{"formula": "Mg2Ge5ZnO8", "sg": "P4mm", "xc": "TASK", "threshold energy for strong absorption (10 per micrometer) [eV]": 3.727, "reflectivity at 589 nm [%]": 15.12, "optical constant n at 589 nm": 2.273, "Im(ñ) at 589 nm": 0.011, "optical constant n at 193 nm": 2.022, "Im(ñ) at 193 nm": 1.272}
{"formula": "FeCoPd6", "sg": "P4/mmm", "xc": "r²SCAN", "magnetic moment per atom [μB/atom]": 0.96}
{"formula": "Al2S3", "sg": "C2/c", "xc": "HSE", "calculated bandgap [eV]": 1.78, "measured": "Al2S3 (α, P61): band gap = 4.1 eV (300 K)"}
{"formula": "CBr2Se4", "sg": "Pna21", "case": "at p = 1 GPa", "xc": "r²SCAN+D3(BJ)", "average volume per atom [Å^3/atom]": 25.3, "measured": "CBr2Se4 (Pna21) at ambient pressure: volume = 26.82 Å³/atom (diffraction)"}
{"formula": "RhGe (rhodium monogermanide)", "sg": "Pnma", "case": "+2.25% shear deformation between [010] and [001]", "xc": "optB86b-vdW", "calculated bandgap [eV]": 0.00, "measured": "unstrained RhGe (Pnma): band gap = 0 eV (a metal, no gap)"}
{"formula": "ScIn3AlN5", "sg": "Imm2", "case": "ε_biax = +3% in the (001) plane", "xc": "HSE", "calculated lowest direct bandgap [eV]": 1.619, "strain energy [meV atom⁻¹]": 10.73, "average of the two in-plane principal stresses (tension taken as positive) [GPa]": 3.906}
{"formula": "SrCaSnPbTe4", "sg": "P2/m", "case": "+3% uniaxial strain along [010]", "xc": "HSE", "calculated bandgap [eV]": 1.67}
{"formula": "CoMn2VO6", "sg": "R3", "xc": "optB86b-vdW", "remark": "doubtful", "magnetic moment per atom [μB/atom]": 0.00}
{"formula": "TiNi5Cu2", "sg": "I4/mmm", "case": "+1.6% equibiaxial strain in (001), other strain components zero", "xc": "EAM (force field)", "strain energy [meV atom⁻¹]": 5.349, "average of the two in-plane principal stresses (tension taken as positive) [GPa]": 4.177}
{"formula": "Cu2TeSe6", "sg": "P-31m", "case": "on the lattice of Pd2TeSe6", "xc": "PBEsol+DMFT", "largest local d moment surviving at long times in the paramagnet [Bohr magnetons]": 0.021, "max. d-shell μ_inst [Bohr magnetons]": 0.474, "ratio of the quasiparticle effective mass to the band mass": 1.007}
{"formula": "Cd3AsCl3", "sg": "Pm", "xc": "GGA-PBEsol", "enthalpy of formation [eV per atom]": -0.71}
{"formula": "In2STe2", "sg": "Imm2", "xc": "mBEEF", "average volume per atom [Å^3/atom]": 35.5}
{"formula": "MgPd4Zn2Ga", "sg": "Cmmm", "case": "at p = 16 GPa", "xc": "r²SCAN", "near-Fermi-level density of states (DOS, window half-width ≈ 0.4 eV) [states/eV per atom]": 0.270}
{"formula": "Cu2I4BrCl", "sg": "Pm", "xc": "HSE", "enthalpy of formation [eV per atom]": -0.35}
{"formula": "LaYSbAs", "sg": "R3m", "xc": "GGA-PBEsol", "ΘD (elastic) [K]": 270.4}
{"formula": "CoPdCu4Zn6", "sg": "I4/mmm", "xc": "PET-OMat-S (machine-learned potential)", "incompressibility [GPa]": 119}
{"formula": "Hf3Ru4Ge4", "sg": "Immm", "xc": "r²SCAN", "average volume per atom [Å^3/atom]": 16.2}
{"formula": "Ag2ZnSnS2Te2", "sg": "P1", "xc": "r²SCAN", "near-Fermi-level density of states (DOS, window half-width ≈ 0.4 eV) [states/eV per atom]": 0.310}
{"formula": "rock salt nickelous oxide", "xc": "rev-vdW-DF2", "average volume per atom [Å^3/atom]": 9.0, "measured": "volume = 9.11 Å³/atom (diffraction)"}
{"formula": "TaTi", "sg": "P4/nmm", "xc": "GGA-PBEsol", "near-Fermi-level density of states (DOS, window half-width ≈ 0.2 eV) [states/eV per atom]": 1.793, "average Fermi velocity [10⁵ m/s]": 3.368}
{"formula": "Cs2K4I5Br", "sg": "Amm2", "case": "+5.4% shear strain between [001] and [010]", "xc": "HISS+SOC", "calculated lowest direct bandgap [eV]": 4.821, "hole effective mass (harmonic mean over directions) [mₑ]": 1.044, "strain energy [meV atom⁻¹]": 1.244, "shear stress [GPa]": 0.166}
{"formula": "titanium(IV) oxide-B", "case": "uniaxially strained by -1% along [100]", "xc": "r²SCAN", "unit-cell edge length a [Å]": 12.09, "b-axis length [Å]": 3.757, "c-axis length [Å]": 6.571, "mass density [g/cm^3]": 3.712, "mean distance to the closest neighbouring atom [Å]": 1.856, "shortest O nearest-neighbour distance [Å]": 1.770, "measured": "TiO2 (C2/m): a = 12.179, b = 3.741, c = 6.525 Å (powder, diffraction, on the paper's own axes); unstrained TiO2 (TiO2(B), monoclinic, C2/m): density = 3.73 g/cm³"}
{"formula": "SnSiO4", "sg": "P312", "case": "ε_biax = +1.5% in the (0001) plane", "xc": "r²SCAN", "remark": "doubtful", "hole effective mass (harmonic mean over directions) [mₑ]": 2.304}
{"formula": "La2Ag3Sn6", "sg": "I4mm", "xc": "PET-OMat-S (machine-learned potential)", "remark": "without LO-TO splitting", "highest phonon wavenumber at q = 0 (without LO–TO splitting) [cm⁻¹]": 196}